Calculated properties

[PBE0@PBE] GaAl5As6 in #8, neutral antisite Ga on the Al sublattice (site 2 of 5), 36 atoms per supercell: computed max. energy gap near EF = 2.818 eV, computed gap between the highest occupied and lowest unoccupied levels = 2.818 eV
[PW91] cubic BaZrO3: computed max. energy gap near EF = 3.121 eV, computed gap between the highest occupied and lowest unoccupied levels = 3.121 eV; vs expt.: band gap 4.74 eV (cubic perovskite, UV-visible transmittance)
[DFT-PBEsol] anatase TiO2, neutral missing Ti atom, 30 atoms per supercell: computed max. energy gap near EF = 2.122 eV, computed gap between the highest occupied and lowest unoccupied levels = 0.000 eV; vs expt.: undoped TiO2 (anatase, I41/amd): band gap 3.25 eV
[rev-vdW-DF2] WMo3Se8 in #187, substitutional Nb on the Mo site (site 1 of 2), substitution level 1/9: computed max. energy gap near EF = 0.598 eV, computed gap between the highest occupied and lowest unoccupied levels = 0.000 eV
[PBE0] BaAu2O4 in #88, neutral missing Ba atom, 28 atoms per supercell: computed max. energy gap near EF = 2.273 eV, computed gap between the highest occupied and lowest unoccupied levels = 0.000 eV, total magnetization of the cell = 2 μB, largest local spin magnetic moment μ_spin = 0.149 μB
[r²SCANh] ScInGa2O6 in P-3m1, Al substituting for Ga, 1 in 6: computed max. energy gap near EF = 3.752 eV, computed gap between the highest occupied and lowest unoccupied levels = 3.752 eV
[DFT-PBE] MnZnF4 in #65, neutral missing F atom (next to 2 Mn and 1 Zn), 24 atoms per supercell: computed max. energy gap near EF = 0.853 eV, computed gap between the highest occupied and lowest unoccupied levels = 0.431 eV
[HSE06@PBE] MgCdGa4O8 in #216: computed max. energy gap near EF = 3.666 eV, computed gap between the highest occupied and lowest unoccupied levels = 3.666 eV
[PBE0] Mo4S3Se2Te3 in #156: computed max. energy gap near EF = 0.751 eV, computed gap between the highest occupied and lowest unoccupied levels = 0.751 eV
[HSE03] Y6InAlN8 in #12, neutral missing Y atom (site 3 of 3), 32 atoms per supercell: computed max. energy gap near EF = 1.397 eV, computed gap between the highest occupied and lowest unoccupied levels = 0.000 eV, largest local spin magnetic moment μ_spin = 0.401 μB
[revTPSS] Sn3S2Se4, substitutional Bi on the Sn site (next to 3 S and 3 Se) in a sheet, substitution level 1/9: computed max. energy gap near EF = 1.006 eV, computed gap between the highest occupied and lowest unoccupied levels = 0.000 eV
[PBE0] BaTiO3 in #221: computed max. energy gap near EF = 4.052 eV, computed gap between the highest occupied and lowest unoccupied levels = 4.052 eV; vs expt.: band gap 3.41 eV (thermal gap from high-temperature equilibrium conductivity (above 600 C), conductivity minimum vs PO2)
[DFT-PBE] ZrO2 in #12, neutral missing O atom (site 4 of 4), 36 atoms per supercell: computed max. energy gap near EF = 2.555 eV, computed gap between the highest occupied and lowest unoccupied levels = 1.683 eV; vs expt.: undoped ZrO2 (P21/c): band gap 5.5 eV
[PBE+D3] hexagonal GaN, substitutional Si on the Ga site, substitution level 1/18: computed max. energy gap near EF = 2.016 eV, computed gap between the highest occupied and lowest unoccupied levels = 0.000 eV; vs expt.: undoped GaN (wurtzite, P63mc): band gap 3.4 eV (at Γ)
[DFT-PBEsol] cubic BaCl2, substitutional Ca on the Ba site, substitution level 1/8: computed max. energy gap near EF = 4.989 eV, computed gap between the highest occupied and lowest unoccupied levels = 4.989 eV
[PBE0] In2AlN3 in P3m1, neutral N vacancy (next to 3 Al and 1 In), 24-atom cell (remark: doubtful: the moment doesn't fit the electron count, so bands are partly filled on this k-mesh): computed max. energy gap near EF = 1.864 eV, computed gap between the highest occupied and lowest unoccupied levels = 0.000 eV, total magnetization of the cell = 0.501 μB, largest local spin magnetic moment μ_spin = 0.029 μB
[DFT (LDA)] HfGe2Si3N8 in #5: computed max. energy gap near EF = 2.045 eV, computed gap between the highest occupied and lowest unoccupied levels = 2.045 eV
[DFT-PBE] scheelite-type SrMoO4 in #88, neutral native O interstitial, 24 atoms per supercell: computed max. energy gap near EF = 3.075 eV, computed gap between the highest occupied and lowest unoccupied levels = 3.075 eV
[HSE06@PBE] Mg2Cd2Se3Te in Pmm2, neutral Cd-on-Te antisite, 32-atom cell: computed max. energy gap near EF = 1.348 eV, computed gap between the highest occupied and lowest unoccupied levels = 1.348 eV
[DFT-r2SCAN] SiGe5N8 in Pm, neutral Ge vacancy (site 1 of 5), 28-atom cell: computed max. energy gap near EF = 1.296 eV, computed gap between the highest occupied and lowest unoccupied levels = 0.000 eV
[DFT-PBE] Ga2SeS, neutral Se-on-S antisite in a sheet, 36-atom cell: computed max. energy gap near EF = 2.050 eV, computed gap between the highest occupied and lowest unoccupied levels = 2.050 eV
[HSE06@PBE] rock-salt CaTe in Fm-3m: computed max. energy gap near EF = 2.463 eV, computed gap between the highest occupied and lowest unoccupied levels = 2.463 eV; vs expt.: optical gap 4.1 eV
[PBE+U] MgZn3O4 in #8, substitutional Mn on the Zn site (site 1 of 3), doped at 1 in 12, biaxially strained by -2.4% in the (11-20) plane (remark: doubtful): computed max. energy gap near EF = 0.980 eV; vs expt.: Mg0.25Zn0.75O (alloy, wurtzite, P63mc): band gap 3.8 eV (film, 300 K, optical absorption)
[HSE06@PBE] orthorhombic SiS2: computed max. energy gap near EF = 3.715 eV, computed gap between the highest occupied and lowest unoccupied levels = 3.715 eV
[DFT-PBEsol] HfSSe, neutral missing Se atom in a sheet, 36 atoms per supercell: computed max. energy gap near EF = 0.884 eV, computed gap between the highest occupied and lowest unoccupied levels = 0.000 eV
[DFT-HSE06] Zr2GeSiO8 in P-4m2, neutral Ge-on-Zr antisite, 24-atom cell: computed max. energy gap near EF = 5.678 eV, computed gap between the highest occupied and lowest unoccupied levels = 5.678 eV
[HSE03] Mg3GaAlO6 in #160, neutral missing O atom (site 3 of 6), 44 atoms per supercell: computed max. energy gap near EF = 2.416 eV, computed gap between the highest occupied and lowest unoccupied levels = 2.416 eV
[DFT-r2SCAN] Hg5In2Te8 in #119, substitutional Ag on the Hg site (site 1 of 2), substitution level 1/10: computed max. energy gap near EF = 0.510 eV, computed gap between the highest occupied and lowest unoccupied levels = 0.000 eV; vs expt.: undoped Hg5In2Te8 (F-43m): band gap 0.7 eV (298 K)
[DFT-PBEsol] delafossite CuRhO2, substitutional Pb on the Cu site, substitution level 1/7: computed max. energy gap near EF = 0.504 eV, computed gap between the highest occupied and lowest unoccupied levels = 0.000 eV; vs expt.: undoped CuRhO2 (3-layer polytype, R-3m): band gap 1.9 eV (powder, absorption edge in diffuse reflectance)
[DFT-HSE06] SnGe5N8 in #166, substitutional Ga on the Ge site (4-fold site), 20% Ga-doped: computed max. energy gap near EF = 1.746 eV, computed gap between the highest occupied and lowest unoccupied levels = 0.000 eV, total magnetization of the cell = 1 μB, largest local spin magnetic moment μ_spin = 0.157 μB
[DFT-PBEsol] CsYO2 in #194, neutral missing O atom, 32 atoms per supercell: computed max. energy gap near EF = 2.326 eV, computed gap between the highest occupied and lowest unoccupied levels = 0.000 eV
[DFT-PBE] ZnSiN2 in P3m1, Ag substituting for Zn, 25% Ag (remark: doubtful): computed max. energy gap near EF = 0.332 eV